First-principles data

compound  space group  case  theory  remark  volume per atom [Å^3/atom]  observed
SnGe4SeTe4  Cm  under biaxial strain of +1% in the (010) plane  PET-OMAD-S (machine-learned potential)  -  26.6  -
TaVMoC2  R3m  +3% axial strain in the [1-100] direction  r2SCAN  -  11.6  -
bulk Janus 3R-MoSSe  -  -  optB88-vdW  -  19.9  -
cubic RbPbI3  Pm-3m  -  PBE+SOC  -  52.1  -
Ta8CN7  Pm  -1.5% axial strain in the [100] direction  PBEsol  -  12.7  -
Pb2FeTaO6  P4/mmm  under biaxial strain of +0.8% in the (001) plane  PBEsol  not the ground state  12.6  -
Li5AgO2S  P4/mmm  +0.75% axial strain in the [100] direction  PBEsol  -  13.0  -
Cu4OsN4  P-43m  -  PBEsol  -  10.9  -
ZrNbCrN3  Imm2  -  SevenNet-0 (machine-learned potential)  -  10.9  -
Cr2GaC MAX phase  -  +3% axial strain in the [1-100] direction  PBEsol  -  11.0  -
YH2F  P4/mmm  at 6 gigapascals  PBE  -  17.7  -
ordered Sc0.6Al0.4N  C2/m  under biaxial strain of +1.5% in the (100) plane  PBEsol  -  10.4  -
Pb2HfSnO6  Pmm2  -  SevenNet-0 (machine-learned potential)  -  14.4  -
cubic Ag2O  Pn-3m  -  PET-MAD-S 1.6 (machine-learned potential)  -  18.0  volume = 17.98 Å³/atom (diffraction)
Ga3In3As2Sb4  Cm  -  PET-OMAD-S (machine-learned potential)  -  29.4  -
beta-quartz SiO2  -  under biaxial strain of +1.2% in the (0001) plane  Tersoff (force field)  -  14.4  unstrained SiO2 (P6222): volume = 13.23 Å³/atom (diffraction)